First-principles data

Crystal & Space group & Case & Functional & Remark & Result & observed \\
\hline
MgLu2Zn & Fm-3m & - & MACE-MPA-0 (machine-learned potential) & - & volume 23.4 Å³ per atom & - \\
NbReMo2Se8 & Pmm2 & - & r2SCAN+rVV10 & - & density of states within about 0.4 eV of the Fermi level 0.402 states/eV per atom & - \\
Ti2AuB2 & Cmmm & - & r2SCAN & - & resistivity at 300 K 17.8 μΩ cm & - \\
FePtNi & I4mm, no. 107 & - & r2SCAN & - & bulk modulus 214 GPa & - \\
Nb3Se2Te4 & P3m1 & at 4 GPa & HSE06 & - & calculated band gap 0.00 eV & - \\
Hf$_{3}$Te$_{2}$Se & R32, no. 155 & - & HSE06 & without LO-TO splitting & top optical phonon 203 cm⁻¹ & - \\
CaCdHf$_{2}$O$_{6}$ & Imm2, no. 44 & - & MS0 & - & energy of formation -3.12 eV per atom & - \\
CaLuGaSi & Amm2, no. 38 & in the CaLaGaSi lattice & PBEsol & - & electron-phonon coupling constant λ 0.517; electrons' mean free path at 300 K 3.090 nm & - \\
akimotoite (magnesium metasilicate) & R-3, no. 148 & - & r2SCAN & - & lowest optical phonon at the zone centre (negative if imaginary) 289.6 cm⁻¹; mean electronic relative permittivity 2.997; long-wavelength refractive index (mean over directions) 1.731 & MgSiO3 (Pbca): electronic permittivity = 2.76 (along a, 60 K, polarised infrared reflectance); MgSiO3 (enstatite): refractive index = 1.65 (approximate average index) \\
black P & Cmce & -2.25% uniaxial strain along [100] & r2SCAN+D3(BJ) & - & volume 19.3 Å³ per atom & unstrained P (Cmce): volume = 19.03 Å³/atom (293 K, diffraction) \\
RbBrF & I4/mmm & - & LDA & - & volume 24.1 Å³ per atom & - \\
MnRuBi$_{4}$ & P2/m, no. 10 & - & PBEsol & not the ground state & volume 23.8 Å³ per atom & - \\
epsilon-Cu3Sn & Pmmn & +0.8% biaxial strain in the (001) plane & PBEsol & - & calculated band gap 0.00 eV & unstrained Cu3Sn (Cmcm): band gap = 0 eV (metallic, no gap) \\
rhombohedral aluminum chloride (AlCl3) & R-3, #148 & at p = 1.5 GPa & vdW-DF2 & - & volume 22.1 Å³ per atom & AlCl3 (C2/m) at ambient pressure: volume = 22.09 Å³/atom (diffraction) \\
Zn$_{2}$SiO$_{4}$ (zinc silicate) & Cmmm, no. 65 & - & SevenNet-0 (machine-learned potential) & - & bulk modulus 161 GPa & - \\
LaInSe2 & Amm2 & - & LDA & - & shear modulus (Hill average) 38.21 GPa; Young's modulus (Hill average) 96.79 GPa; Poisson's ratio (Hill average) 0.267; longitudinal speed of sound in a polycrystal 4.174 km/s; transverse speed of sound in a polycrystal 2.354 km/s; elastic Debye temperature 267.4 K & - \\